First-principles data

According to hybrid DFT (HSE06), Na3OI (Pm-3m) has a computed direct gap E_g^dir of 3.56 eV.
According to DFT (r2SCAN), La2PaPO4 (R-3m) has a computed direct gap E_g^dir of 1.60 eV.
According to hybrid DFT (HSE06), Cl2 Nb1 Se2 (No. 12) has a computed direct gap E_g^dir of 1.59 eV.
At the DFT (r2SCAN) level, B2 F6 H2 Mg1 (No. 147) shows a computed direct gap E_g^dir of 8.50 eV.
At the DFT (r2SCAN) level, F2 O1 Pb2 (No. 137) shows a computed direct gap E_g^dir of 3.50 eV.
At the DFT (r2SCAN) level, Mo1 O4 Tl2 (No. 5) shows a computed direct gap E_g^dir of 3.63 eV.
At the hybrid DFT (HSE06) level, Ba4Bi2Te (I-42d) shows a computed direct gap E_g^dir of 1.45 eV.
At the r²SCAN+rVV10 level, AlTeI (R-3m) shows a computed direct gap E_g^dir of 2.25 eV.
At the DFT-PBEsol level, Be3Al2Si6O18 (P6/mcc) shows a computed direct gap E_g^dir of 5.48 eV. Measurements on Be3Al2Si6O18 (P6/mcc) find a band gap of 8.9 eV (single crystal, 300 K, estimate from VUV reflection and luminescence excitation spectra).
At the hybrid DFT (HSE06) level, Ga1 K3 O8 V2 (No. 164) shows a computed direct gap E_g^dir of 4.97 eV.
At the DFT (r2SCAN) level, Ac2BiAs (P4/mmm) shows a computed direct gap E_g^dir of 0.13 eV.
According to hybrid DFT (HSE06), 2H-PbI₂ has a computed direct gap E_g^dir of 2.91 eV. Experiment gives it a band gap of 2.6 eV (300 K).
According to hybrid DFT (HSE06), Ag1 I1 Po2 (No. 14) has a computed direct gap E_g^dir of 1.44 eV.
According to r²SCAN+rVV10, H2 O6 P2 Th1 (No. 164) has a computed direct gap E_g^dir of 5.76 eV.
At the hybrid DFT (HSE06) level, Hg1 Mg1 O2 (No. 166) shows a computed direct gap E_g^dir of 3.68 eV.
According to hybrid DFT (HSE06), Cl4 In1 Tl3 (No. 229) has a computed direct gap E_g^dir of 1.91 eV.